Simulation summary

Calculations on the (100) surface of In2O3 (space group C2/m) (17.4 Å film) with PBE yield an ionization energy of 6.30 eV. As measured, In2O3 (Ia-3) has an ionisation energy of 8.15 eV.
With PBEsol, we obtain for a neutral In vacancy in InAlN2 (space group R-3m) (28-atom cell, from the pure elements) a formation energy of 3.35 eV.
With PBEsol, we obtain for a (100)-oriented surface of hafnium tin oxide (HfSnO4) (space group Cmmm) (13.6 Å thick film) an electron affinity of 6.08 eV.
With PBE, we obtain for Pb substituting for In in InGaAl2P4 (space group P-42m) (1 in 4) a substitution energy of 1.75 eV.
Calculations on titanium chromium selenide (TiCrSe2) (space group P-3m1) with PET-OMat-S (machine-learned potential) yield a formation energy of -0.68 eV per atom.
With MACE-MPA-0 (machine-learned potential), we obtain for rock-salt RbBr (space group Fm-3m) a volume of 42.8 Å³ per atom. In the lab, it shows a volume of 40.65 Å³/atom (diffraction).
Calculations on lanthanum aluminum iodide (La2Al2I) (space group P63/mmc) with r²SCAN yield a density of states within about 0.4 eV of the Fermi level of 0.413 states/eV per atom.
With r²SCAN, we obtain for La(Na)^{0} in sodium lanthanum zirconium oxide (NaLaZr2O6) (space group Imm2) (simulation box of 40 atoms) a theoretical widest gap near the Fermi level of 4.373 eV and a theoretical gap between filled and empty levels of 0.000 eV.
Calculations on Al(Si) (site 1 of 2) in C1 Si1 (space group P-6m2) (1-in-18 replacement) with rev-vdW-DF2 (remark: doubtful) yield a net spin moment of the cell of 0.245 μB and a largest spin moment on one atom of 0.014 μB.
Calculations on the ordered AlP0.25As0.75(010) surface (space group Cm) (10.0 Å thick film) with HSE06@PBE yield an ionization energy of 5.82 eV.
With HSE06+D3(BJ), we obtain for the wurtzite ZnSe(10-10) surface (space group P63mc) (14.0 Å thick film) an electron affinity of 3.70 eV. In experiments on ZnSe (F-43m), the electron affinity is 4.09 eV (300 K).
Calculations on a (010)-oriented surface of titanium tantalum niobium carbide (TiTa3NbC5) (space group Imm2) (4.4 Å thick film) with LDA yield a theoretical band gap of 0.00 eV.
Calculations on Ge(Sn)^{0} in ordered Sn0.5Ge0.5O2 (space group Cmmm) (pure-element reservoirs, 24-atom supercell) with PBEsol yield a formation energy of 0.12 eV.
With r2SCAN+D3(BJ), we obtain for ordered BiSbSe0.5Te2.5 (space group Pm) a lattice constant a of 7.459 Å, a lattice constant b of 4.304 Å, a lattice constant c of 10.55 Å, a density of 6.938 g/cm³, a mean distance to the nearest neighbour of 2.945 Å and a β of the conventional cell of 103.2 °.
Calculations on the chalcopyrite CuInSe2(110) surface (8.3 Å thick film) with PET-OMat-S (machine-learned potential) yield a surface energy of 0.32 J/m².
Calculations on I substituting for Se (site 2 of 3) in a sheet of W2Mo2S5Se3 (11.1% I) with r²SCAN (remark: doubtful) yield an ionization energy of 4.25 eV.
With RPBE, we obtain for titanium silicide (TiSi) (space group Cmmm) a density of states within about 0.4 eV of the Fermi level of 0.603 states/eV per atom.
Calculations on the hexagonal CdTe(10-10) surface (8.1 Å thick film) with revPBE yield a theoretical smallest direct gap of 1.552 eV. When CdTe (P63mc) is measured, the band gap is 1.47 eV (film, UV-Vis absorption).
With LDA, we obtain for a 2D form of Ga3 Se1 Te2 (space group C2/m) (2 monolayers) an ionization energy of 5.16 eV.
With revPBE, we obtain for bismuth antimonide (BiSb3) (space group Fm-3m) (remark: doubtful: it includes the strain energy of another functional's geometry) an energy of mixing from Sb and Bi in the Im-3m structure of 3.521 meV/atom.
Calculations on the Al2 As1 Bi1(11-20) surface (space group R3m) (6.4 Å thick film) with PBEsol yield a surface energy of 0.59 J/m².
Calculations on Ge(Ga) in ordered In0.5Ga0.5As0.5Sb0.5 (space group R3m) (1-in-7 replacement) with LDA yield a lattice constant a of 4.292 Å, a lattice constant c of 21.02 Å, a mean distance from the doped site to its 4 nearest neighbours of 2.628 Å and a change in volume per atom of 0.855 %.
Calculations on Cu(Zn) in ordered Cd0.5Zn0.5TiO3 (space group R3) (1-in-4 replacement) with PBEsol yield a substitution energy of 2.38 eV.
Calculations on the La-Y compound La3Y (space group P63/mmc) with PBE yield a density of states within about 0.2 eV of the Fermi level of 1.838 states/eV per atom.